At the DFT (r2SCAN) level, Ba2ZrO2Se2 (#139) (remark: doubtful) shows an electron effective mass m* of 0.57 mₑ.

According to DFT (PBEsol), MoCo4Pt intermetallic (#216) has a minimum optical phonon frequency ω_min at the Γ point (imaginary modes negative) of 85.40 cm⁻¹.

According to DFT (r2SCAN), Ga2ZrO5 (Cmcm) has an electron effective mass m* of 0.39 mₑ.

At the DFT (PBEsol) level, barium silver germanide (BaAg2Ge3) (#191) (on the lattice of BaAg2Sn3) shows an average DOS within approximately ±0.2 eV of the Fermi level of 0.453 states/eV per atom.

According to DFT (r2SCAN), Co3Ni3GeSi5 (#25) (-1.5% biaxial strain in the (001) plane, other dimensions held) has a total magnetic moment per atom of 0.1 Bohr magnetons per atom.

At the DFT (PBEsol) level, lead silicide (PbSi2) (#156) shows a calculated Eg of 0.0 eV.

At the DFT (LDA) level, indium gallium phosphide (In2Ga5P7) (#160) (+4.5% uniaxial strain along [0001]) shows a calculated Eg of 0.4 eV.

According to DFT (r2SCAN), cobalt germanide (CoGe2) (#136) (+1% biaxial strain in the (001) plane) has a relative change in the (001) interplanar spacing of -1.064 %.

At the hybrid DFT (HSE06) level, Sb4GaP3As2 (#8) (on the lattice of In4GaP3As2) shows a calculated Eg of 0.0 eV.

Measurements on C8H12O4 (P-1) find a volume of 8.83 Å³/atom (296 K, diffraction). At the r2SCAN+D3(BJ) level, C8H12O4 (#2) shows a volume of 8 Å^3/atom.

At the SevenNet-0 (machine-learned potential) level, Mn4CoIr7Al4 intermetallic (#215) shows an E_f of -0.6 eV atom⁻¹.

At the DFT (r2SCAN) level, Ag2Te2S (#12) (+1.5% uniaxial strain along [010]) shows an average DOS within approximately ±0.2 eV of the Fermi level of 0.441 states/eV per atom, an E_strained − E_unstrained of 0.476 meV/atom and a σ (uniaxial, tension positive) of 0.364 GPa.

At the DFT (LDA) level, Ti2NbAl9 intermetallic (#12) (+1% biaxial strain in the (001) plane) shows an average DOS within approximately ±0.4 eV of the Fermi level of 0.362 states/eV per atom.

At the DFT (r2SCAN) level, lithium tantalum niobium oxide (Li2TaNbO6) (#146) shows a directionally averaged hole effective mass (harmonic mean) of 1.920 mₑ.

At the DFT (r2SCAN) level, barium cadmium selenide (Ba2CdSe3) (#62) (on the lattice of Ba2CdS3) shows an average nearest-neighbor distance of 2.804 Å and an average distance from the Se site to its first coordination shell of 2.612 Å.

According to TPSSh, CdZn4S3Te2 (#44) has a calculated lowest direct bandgap of 1.556 eV.

At the DFT (LDA) level, Pd2Al intermetallic (#194) (on the lattice of Pd2Pb) shows an average DOS within approximately ±0.2 eV of the Fermi level of 0.387 states/eV per atom.

At the r2SCAN+rVV10 level, C18H16S2 (P21/c) (at 1.5 GPa) shows a calculated lowest direct bandgap of 2.788 eV.

When HfC (Fm-3m) is measured, the Debye temperature is 553 K (from elastic constants, per gram-atom basis, average or preferred value). At the MACE-MPA-0 (machine-learned potential) level, rock-salt HfC shows a polycrystalline longitudinal sound velocity of 6.678 km/s, a vt (polycrystal) of 4.036 km/s and an elastic Debye temperature θD of 571.3 K.

According to PET-MAD-S 1.6 (machine-learned potential), Mg5Lu intermetallic (#123) has an elastic constant C44 of 44.52 GPa, a Poisson's ratio (Voigt–Reuss–Hill average) of 0.304, a polycrystalline longitudinal sound velocity of 4.303 km/s, a vt (polycrystal) of 2.284 km/s and an elastic Debye temperature θD of 264.8 K.

According to DFT (r2SCAN), Mo2RhNi intermetallic (#59) has a volume of 14 Å^3/atom.

At the PET-OMat-S (machine-learned potential) level, Ta2FeIr3 intermetallic (#65) (remark: without LO-TO splitting) shows a highest phonon wavenumber at q = 0 (without LO–TO splitting) of 218 cm⁻¹.

According to DFT (r2SCAN), Nb4Ni3 intermetallic (#191) (on the lattice of Nb4Au3) has an average DOS within approximately ±0.2 eV of the Fermi level of 1.203 states/eV per atom, a G_VRH of 61.91 GPa, a Young's modulus E in the Hill approximation of 145.8 GPa, an elastic constant C11 of 152.6 GPa, an elastic constant C12 of 21.02 GPa and an elastic constant C13 of 32.78 GPa.

In the lab, unstrained BeSiN2 (Pna21) shows a volume of 8.36 Å³/atom (diffraction). At the hybrid DFT (HSE06) level, orthorhombic BeSiN2 (-0.75% biaxial strain in the (001) plane) shows a volume of 8 Å^3/atom.

According to SevenNet-l3i5 (machine-learned potential), cesium calcium tin oxide (Cs2CaSnO4) (#2) (P2/m order) has a volume of 18 Å^3/atom.

As measured, C9H11NO3 (P1) has a volume of 9.32 Å³/atom (173 K, diffraction). At the HSE06+D3(BJ) level, C9H11NO3 (#1) shows a volume of 9 Å^3/atom.

At the DFT (r2SCAN) level, Ni4Cd3Al (I4/mmm) shows an E_f of -0.1 eV atom⁻¹.

According to DFT (LDA), InScPt2Ga2 intermetallic (#164) (at 5 GPa) has an average DOS within approximately ±0.2 eV of the Fermi level of 0.440 states/eV per atom.

According to DFT (PBEsol), tantalum cobalt nickel silicide (Ta2Co3NiSi4) (#115) has a volume of 12 Å^3/atom.

At the PET-OMat-S (machine-learned potential) level, V3Mo5 intermetallic (#123) (remark: without LO-TO splitting) shows a highest phonon wavenumber at q = 0 (without LO–TO splitting) of 294 cm⁻¹.

According to PBEsol+DMFT, Ni2AgCu5 intermetallic (#12) (+1% uniaxial strain along [001]) has a calculated Eg of 0.0 eV.

According to vdW-DF-cx, Sr4PBiO (#107) (remark: doubtful) has a directionally averaged hole effective mass (harmonic mean) of 0.284 mₑ.